Simulation summary

| compound | space group | case | functional | remark | result | measured |
|---|---|---|---|---|---|---|
| C16H2Br2F10N4 | P-1 | - | r2SCAN+D3(BJ) | - | average volume per atom 12.2 Å³/atom | volume = 12.45 Å³/atom (100 K, diffraction) |
| titanium tin nitride (Ti2SnN) | P6_3/mmc | biaxially strained by -1% in the (0001) plane | PET-MAD-S 1.6 (machine-learned potential) | - | average volume per atom 14.3 Å³/atom | - |
| fluorite-type SiO2 | - | - | PBE0 | - | calculated energy gap 4.40 eV | SiO2 (P3221): optical gap = 8.5 eV (the onset of absorption, not the exciton's peak, at 80 K, by optical absorption, on a single crystal) |
| platinum telluride (PtTe2) | Pa-3 | - | SCAN | doubtful: it includes the strain energy of another functional's geometry | relative energy (octahedral 1T polymorph taken as zero) 171.5 meV atom⁻¹ | - |
| Ba-Au-Zn compound Ba5AuZn4 | P4/mmm | uniaxial strain ε = -1.5% along [100] | PET-MAD-S 1.6 (machine-learned potential) | - | average volume per atom 33.0 Å³/atom | - |
| CaSrNaKI6 | R3 | - | PBEsol | - | hole conductivity effective mass (directional harmonic mean) 0.797 m0 | - |
| half-Heusler NiErSb | - | +2% biaxial strain parallel to (110), zero out-of-plane strain | HSE12s | - | density of states N(E) averaged over approximately E_F ± 0.2 eV 0.030 states/eV per atom; near-E_F spin polarization 16.42 %; largest on-site spin moment 3.040 Bohr magnetons | - |
| rubidium cadmium bismuth bromide (RbCdBiBr6) | P312 | - | TM | - | formation enthalpy -1.21 eV/atom | - |
| SrSbAsO6 | P312 | - | r²SCAN | doubtful | hole conductivity effective mass (directional harmonic mean) 4.428 m0 | - |
| B2 FeCo | - | uniaxial strain ε = +1.6% along [001] | HSE12s | - | calculated energy gap 0.00 eV | unstrained FeCo (phase not stated): band gap = 0 eV (metallic, no gap) |
| Cl | Pbca | external pressure of 6 GPa | r2SCAN+rVV10 | - | hole conductivity effective mass (directional harmonic mean) 1.476 m0 | - |
| C18H12N4 | P-1 | external pressure of 2 GPa | HSE06+D3(BJ) | - | effective mass of electrons 0.79 m0 | - |
| MoH3F3 | R3m | at 8 GPa | HSE06+D3 | - | average volume per atom 7.7 Å³/atom | - |
| Cd3Be5S4Se4 | P3m1 | at 16 GPa | sX-LDA | - | calculated energy gap 0.93 eV | - |
| Ru-Ir compound RuIr | P-3m1 | biaxially strained by -2% in the (0001) plane | vdW-DF | - | average volume per atom 14.3 Å³/atom | - |
| Co-Ni-In compound Co2NiIn3 | P4/mmm | - | r²SCAN | doubtful | formation enthalpy 0.06 eV/atom | - |
| In7GaAs4Bi4 | Pm | uniaxial strain ε = +0.5% along [010] | r²SCAN | - | a-axis lattice constant 7.790 Å; b 4.527 Å; cell length c 15.01 Å; crystallographic density D_x 6.401 g/cm3; average nearest-neighbor distance ⟨d_NN⟩ 2.702 Å; shortest bond length from Bi to its first coordination sphere 2.729 Å | - |
| silver gallium sulfide (AgGaS2) | P3m1 | uniaxial strain ε = +1.5% along [11-20] | PBEsol | doubtful | hole conductivity effective mass (directional harmonic mean) 0.538 m0 | - |
| Au2N2C2SO | Pm | on the lattice of Ag2N2C2SO | r2SCAN+D3(BJ) | - | effective mass of electrons 0.75 m0 | - |
| C8H7Cl4N2O2 | P2_1/m | external pressure of 1.5 GPa | r2SCAN+rVV10 | - | average volume per atom 10.7 Å³/atom | C8H7Cl4N2O2 (P21/m) at ambient pressure: volume = 11.99 Å³/atom (100 K, diffraction) |
| HgPb3Se2Te2 | Amm2 | - | PET-OMat-S (machine-learned potential) | - | average volume per atom 33.3 Å³/atom | - |
| Mg-Ru-Ga compound MgRuGa | Amm2 | - | HSE06 | - | calculated energy gap 0.00 eV | - |
| barium silver iridium fluoride (BaAg2IrF8) | P2/m | biaxially strained by +1.5% in the (100) plane | r²SCAN | - | a-axis lattice constant 4.352 Å; b 7.805 Å; cell length c 5.569 Å; crystallographic density D_x 6.183 g/cm3; average nearest-neighbor distance ⟨d_NN⟩ 2.164 Å; shortest bond length from F to its first coordination sphere 1.946 Å | - |
| CoNa5SeO2 | P4/mmm | - | DD-r2SCANH | - | largest on-site spin moment 1.959 Bohr magnetons | - |
| NiAl2 | Fm-3m | - | PET-OMat-S (machine-learned potential) | - | formation enthalpy -0.44 eV/atom | - |
| calcium gallium oxide (CaGa4O7) | C2/c | uniaxial strain ε = +1.5% along [010] | PBEsol | - | strain energy E_s 1.060 meV atom⁻¹; uniaxial stress (tension positive) 1.796 GPa | - |
| copper manganese oxide (CuMnO2) | P-1 | biaxially strained by -2% in the (001) plane | r²SCAN | - | average volume per atom 11.1 Å³/atom | unstrained CuMnO2 (C2/m): volume = 11.38 Å³/atom (diffraction) |
| zirconium arsenide (Zr3As4) | I-43d | - | HSE06 | - | density of states N(E) averaged over approximately E_F ± 0.4 eV 0.144 states/eV per atom | - |
| nickel zinc oxide (Ni3ZnO7) | R-3 | - | r²SCAN | doubtful | hole conductivity effective mass (directional harmonic mean) 5.508 m0 | - |
| ordered Ta0.75Nb0.25 | Cmcm | - | PET-MAD-S 1.6 (machine-learned potential) | - | average volume per atom 18.2 Å³/atom | - |
| Sc-Pd-Cu-Ga compound Sc4PdCu2Ga | R-3m | - | LDA | - | density of states N(E) averaged over approximately E_F ± 0.2 eV 0.773 states/eV per atom | - |
| KHBr2 | I4/mcm | +1.5% shear, axes [001] and [100] | PBEsol | - | strain energy E_s 0.102 meV atom⁻¹; shear component of the stress tensor 0.082 GPa | - |